Simulation summary

| formula | symmetry | case | theory | remark | result | measured |
|---|---|---|---|---|---|---|
| InBi2SbTe6 | - | freestanding sheet | HSE03 | doubtful | electron affinity 4.83 eV | - |
| rhombohedral iron gallium oxide Fe3GaO6 | No. 146 | (0001) in-plane biaxial strain of +0.5% | PBE | doubtful | calculated E_gap 0.56 eV | - |
| orthorhombic ordered TiTa0.5Nb0.5B4 | No. 47 | - | PET-OMat-S (machine-learned potential) | - | shear modulus (VRH average) 226.6 GPa; Young's modulus (Voigt–Reuss–Hill average) 529.9 GPa | - |
| cubic Ti-Pd compound Ti3Pd | No. 221 | - | r²SCAN | doubtful | density of states at the Fermi level 1.567 states/eV per atom; mean carrier speed at the Fermi energy 1.936 10⁵ m/s | - |
| MgZn2O3 | Imm2 | +2% uniaxial strain along [010] | PET-MAD-S 1.6 (machine-learned potential) | - | atomic volume 11.9 Å3/atom | - |
| cubic HfO2 | No. 225 | - | LDA | - | electron effective mass 0.79 m_0 | - |
| orthorhombic Hf3PbC2Ge2 | No. 35 | - | PBE | - | calculated E_gap 0.00 eV | - |
| trigonal AlInNSb | No. 156 | - | PBEsol | - | E_f -0.01 eV per atom | - |
| trigonal ordered Zn0.5Hg0.5S0.5Se0.5 | No. 156 | under 1 GPa | PBE | doubtful: the gap is so narrow that the bands may be inverted | hole eff. mass (directional harmonic avg.) 0.088 m_0 | - |
| rhombohedral ordered ScGa0.5Al0.5O3 | No. 146 | under 5 GPa | SevenNet-l3i5 (machine-learned potential) | - | atomic volume 10.2 Å3/atom | - |
| bcc Fe | No. 229 | - | LDA | - | bulk modulus B 241 GPa | bulk modulus = 170 GPa (α) |
| ε-Bi2O3 | - | (100) in-plane biaxial strain of -0.5% | PBE+D3 | - | atomic volume 18.5 Å3/atom | unstrained Bi2O3 (Pccn): volume = 17.62 Å³/atom (293 K, diffraction) |
| tetragonal cadmium cobalt fluoride CdCoF4 | No. 123 | - | LDA | - | lattice parameter a 3.571 angstrom; unit cell dimension c 5.155 angstrom; crystallographic density Dx 6.250 g cm⁻³; average nearest-neighbor distance 2.162 angstrom | - |
| tetragonal cesium strontium vanadium oxide Cs2SrV4O12 | No. 123 | - | PBEsol | - | E_f -2.56 eV per atom | - |
| orthorhombic perovskite TiBaO3 | - | (001) in-plane biaxial strain of -2.4% | rigid-ion Morse (force field) | doubtful | E(ε) − E(0) 16.83 meV atom⁻¹; average of the two in-plane principal stresses (tension taken as positive) -9.101 GPa | - |
| trigonal cadmium mercury zinc sulfide CdHgZnS3 | No. 156 | (0001) biaxial strain, ε∥ = -3.6%, ε⊥ = 0 | r²SCAN | - | calculated direct band gap 0.868 eV | - |